{"formula": "B2 AgMg", "xc": "LDA", "volume [Å³/atom]": 16.9, "expt.": "volume 16.85 Å³/atom (diffraction)"}
{"formula": "WMoO6", "sg": "Pm", "xc": "rev-vdW-DF2", "volume [Å³/atom]": 12.7}
{"formula": "W5Mo2N7", "sg": "P-6m2", "case": "+1% uniaxial strain along [0001]", "xc": "r²SCAN", "volume [Å³/atom]": 10.3}
{"formula": "Sm3InN", "sg": "Pm-3m", "case": "-0.75% uniaxial strain along [001]", "xc": "PBE", "volume [Å³/atom]": 25.0, "expt.": "unstrained Sm3InN (Pm-3m): volume 23.64 Å³/atom (diffraction)"}
{"formula": "Sc3Y2AlN6", "sg": "C2/m", "xc": "PET-MAD-S 1.6 (machine-learned potential)", "volume [Å³/atom]": 12.0}
{"formula": "ordered Si₀.₅Sn₀.₅", "sg": "Imm2, No. 44", "case": "uniaxial strain ∥ [100]: -1%", "xc": "PBEsol", "volume [Å³/atom]": 26.7}
{"formula": "NbGaCGe", "sg": "R3m, No. 160", "xc": "PBE", "volume [Å³/atom]": 17.4}
{"formula": "NbSrO₂Se", "sg": "P4/mmm, No. 123", "case": "pressurized to 5 GPa", "xc": "AM05", "volume [Å³/atom]": 16.5}
{"formula": "ordered Sc₀.₅Al₀.₅N", "sg": "I4̄2d, No. 122", "xc": "PET-MAD-S 1.6 (machine-learned potential)", "volume [Å³/atom]": 12.3}
{"formula": "cubic double perovskite strontium magnesium molybdenum oxide", "xc": "PET-OMat-S (machine-learned potential)", "volume [Å³/atom]": 12.7, "expt.": "Sr2MgMoO6 (P-1): volume 12.29 Å³/atom (diffraction)"}
{"formula": "Pt2TlS3", "sg": "P-3m1", "case": "-0.75% biaxial strain in the (0001) plane", "xc": "SevenNet-l3i5 (machine-learned potential)", "volume [Å³/atom]": 23.0}
{"formula": "CuBaF₄", "sg": "Cmc2₁, No. 36", "xc": "MACE-MPA-0 (machine-learned potential)", "volume [Å³/atom]": 15.4, "expt.": "volume 14.46 Å³/atom (diffraction)"}
{"formula": "Ga₂CuAgSe₄", "sg": "I4̄, No. 82", "case": "(001) biaxial strain, ε = +1%", "xc": "PBE", "volume [Å³/atom]": 24.4}
{"formula": "high tridymite (silicon dioxide)", "xc": "PET-OMAD-S (machine-learned potential)", "volume [Å³/atom]": 17.1, "expt.": "volume 15.23 Å³/atom (diffraction)"}
{"formula": "chalcopyrite copper gallium selenide", "case": "(001) biaxial strain, ε = +1.6%", "xc": "PET-OMAD-S (machine-learned potential)", "volume [Å³/atom]": 21.7, "expt.": "unstrained CuGaSe2 (I-42d): volume 21.76 Å³/atom (293 K, diffraction)"}
{"formula": "AgTlSe2", "sg": "R-3m", "xc": "PET-OMat-S (machine-learned potential)", "volume [Å³/atom]": 24.1, "expt.": "AgTlSe2 (P-31m): volume 28.01 Å³/atom (diffraction)"}
{"formula": "bcc tantalum metal", "xc": "MS2", "volume [Å³/atom]": 17.7, "expt.": "volume 18.06 Å³/atom (diffraction)"}
{"formula": "AlCuCoTi", "sg": "Pmm2, No. 25", "xc": "EAM (force field)", "remark": "doubtful: it relaxed to a cell whose proportions differ from the given one's by over 8%", "volume [Å³/atom]": 14.3}
{"formula": "Zn₂MgO₃", "sg": "I4̄m2, No. 119", "case": "(001) biaxial strain, ε = +1.2%", "xc": "rigid-ion Morse (force field)", "volume [Å³/atom]": 11.8}
{"formula": "GaAgSeTe", "sg": "R3m, No. 160", "xc": "PBE+D3(BJ)", "volume [Å³/atom]": 24.5}
{"formula": "ordered W₀.₇₅Mo₀.₂₅S₂", "sg": "Imm2, No. 44", "xc": "PET-OMat-S+D3(BJ) (machine-learned potential)", "volume [Å³/atom]": 17.6}
{"formula": "ordered GaAs₀.₅P₀.₅", "sg": "Cm, No. 8", "case": "uniaxial strain ∥ [001]: +1%", "xc": "PBEsol", "volume [Å³/atom]": 21.4}
{"formula": "TiZrHf₂Si₄", "sg": "Pm, No. 6", "case": "(100) biaxial strain, ε = +1.5%", "xc": "PBEsol", "volume [Å³/atom]": 16.7}
{"formula": "In₂O₂ClBr", "sg": "Pmm2, No. 25", "xc": "PBE+D3(BJ)", "volume [Å³/atom]": 20.8}
{"formula": "YAlO3", "sg": "R-3c", "case": "at 4 GPa", "xc": "r²SCAN", "volume [Å³/atom]": 9.9, "expt.": "YAlO3 (P63/mmc) at ambient pressure: volume 12.34 Å³/atom (diffraction)"}
{"formula": "Co₂Fe₃Pt₃", "sg": "P4̄m2, No. 115", "xc": "PBEsol", "volume [Å³/atom]": 12.7}
{"formula": "Sn₃GeSi₂N₈", "sg": "Pm, No. 6", "xc": "r²SCAN", "volume [Å³/atom]": 13.5}
{"formula": "Zn₃S₂Se", "sg": "P3m1, No. 156", "case": "pressurized to 3 GPa", "xc": "PBE", "volume [Å³/atom]": 20.5}
{"formula": "Pd₆GeSi₂", "sg": "P6̄, No. 174", "case": "(0001) biaxial strain, ε = -3%", "xc": "PBE", "volume [Å³/atom]": 14.6}
{"formula": "Zr4CdAlC2", "sg": "P-6m2", "case": "-1.5% biaxial strain in the (0001) plane", "xc": "PBE", "volume [Å³/atom]": 17.5}
{"formula": "ordered Ti₀.₂₅Zr₀.₇₅N", "sg": "Cmmm, No. 65", "xc": "PET-OMat-S (machine-learned potential)", "volume [Å³/atom]": 11.6}
{"formula": "Cd2SSe", "sg": "R3m", "case": "+2% biaxial strain in the (0001) plane", "xc": "Stillinger-Weber (force field)", "volume [Å³/atom]": 27.0}